Compound & Space group & Case & Theory & Remark & Result & experiment \\
\hline
Nb3RuN4 & P3m1 & - & PBEsol & - & unit-cell parameter a 3.105 Å; length of lattice vector c 10.05 Å; D_calc 8.625 g/cm3; mean NN distance 2.130 Å; distance from niobium to the closest atom in its first coordination shell 2.142 Å; maximum first-shell Nb–neighbour separation r_max 2.306 Å & - \\
K2TaNbO6 & P4/mmm, No. 123 & +2.4% shear strain between [100] and [001] & HSE06@PBE & - & calculated E_g^dir 3.841 eV & - \\
Co4Cu3 & P3m1, No. 156 & +1.5% shear strain between [1-100] and [11-20] & PBEsol & - & net spin moment 0.88 Bohr magnetons per atom & - \\
In5NAs4 & R3m, No. 160 & - & MACE-MPA-0 (machine-learned potential) & - & C44 17.59 GPa; ν (Hill average) 0.351; empirically estimated Vickers hardness 2.964 GPa; longitudinal sound velocity v_l (polycrystalline) 3.935 km/s; transverse wave speed c_T in a polycrystalline solid 1.887 km/s; θ_D^el 211.2 K & - \\
KGaGeO4 & P6_3, No. 173 & - & PBEsol & - & E_f -1.91 eV/atom & - \\
ordered Ge0.25Si0.75O2 & Immm, No. 71 & - & PBE0@PBE & - & calculated energy gap 6.67 eV & - \\
In2GaP3 & I-4m2, No. 119 & - & TASK & - & direction-averaged hole mass m_h (harmonic mean) 0.233 m_e & - \\
ordered Si0.5Ge0.5 & R-3m, No. 166 & - & optB88-vdW & - & average volume per atom 22.2 Å³ per atom & - \\
BiInSe2Te & R3m, No. 160 & - & PET-MAD-S 1.6+D3(BJ) (machine-learned potential) & - & lowest optical-branch frequency at the BZ center (negative for an imaginary mode) 30.79 cm-1 & - \\
ordered Mg0.5Zn0.5O & P3m1, No. 156 & P3m1 order with 38% unlike pairs & PBEsol & - & relative energy vs. the P3m1 ordering with 25% heteroatomic pairs -2.197 meV atom⁻¹ & - \\
Cr6RuPdN2 & P4/mmm, No. 123 & - & SevenNet-l3i5 (machine-learned potential) & - & compression modulus 272 GPa & - \\
TaS2 & - & isolated sheet & r2SCAN & - & vacuum work function 6.07 eV & - \\
Cu3AgCl4 & P-43m, No. 215 & - & r2SCAN & - & E_f -0.55 eV/atom & - \\
ZrTaCo6Al4 & Pmm2, No. 25 & - & r2SCAN & - & N(E) within ~0.4 eV of E_F 0.333 states/eV per atom; DOS spin polarization near E_F 49.40 %; maximum spin magnetic moment on a single atom 0.916 Bohr magnetons & - \\
SrPbSn2O6 & Amm2, No. 38 & - & MACE-MPA-0 (machine-learned potential) & - & E_f -1.94 eV/atom & - \\
GeZr2SiO8 & Imm2, No. 44 & - & r2SCANh & - & calculated energy gap 3.51 eV & - \\
cubic perovskite BaNbO3 & Pm-3m & +1.5% shear strain between [110] and [001] & PBEsol & - & mean NN distance 2.207 Å; distance from oxygen to the closest atom in its first coordination shell 2.041 Å; maximum first-shell O–neighbour separation r_max 2.041 Å & - \\
ψ-Au3In2 & - & +1% biaxial strain in the (0001) plane & PBEsol & - & N(E) within ~0.2 eV of E_F 0.297 states/eV per atom & - \\
ScRu2 & P63/mmc & +2.25% biaxial strain in the (10-10) plane, other dimensions held & PBEsol & - & calculated energy gap 0.00 eV & unstrained ScRu2 (C14, P63/mmc): band gap 0 eV (a metal, no gap) \\
ReMoO6 & Amm2, No. 38 & - & rVV10 & - & D_calc 6.218 g/cm3; mean NN distance 1.824 Å; unit-cell parameter a 3.788 Å; b-axis lattice constant 3.803 Å; length of lattice vector c 14.02 Å; mean Re-site bond distance (CN = 5) 1.883 Å & - \\
TaNb2N3 & P-3m1, No. 164 & at 7.5 GPa & vdW-DF & - & calculated energy gap 0.00 eV & - \\
LaTi2BiO6 & R32, No. 155 & +1.6% biaxial strain in the (0001) plane & PBEsol & - & average volume per atom 12.2 Å³ per atom & - \\
demicheleite-(Br) (BiSBr) & Pnma, No. 62 & - & PBE+D3(BJ) & - & unit-cell parameter a 8.153 Å; b-axis lattice constant 4.054 Å; length of lattice vector c 9.730 Å; D_calc 6.629 g/cm3; mean NN distance 2.769 Å; distance from sulfur to the closest atom in its first coordination shell 2.630 Å & a = 8.02, b = 4.01, c = 9.7 Å (diffraction, on the paper's own axes), density 6.83 g/cm³ (298 K, X-ray) \\
MnNbSn2 & P21 & - & r2SCAN & doubtful: it includes the strain energy of another functional's geometry & E_f -0.01 eV/atom & - \\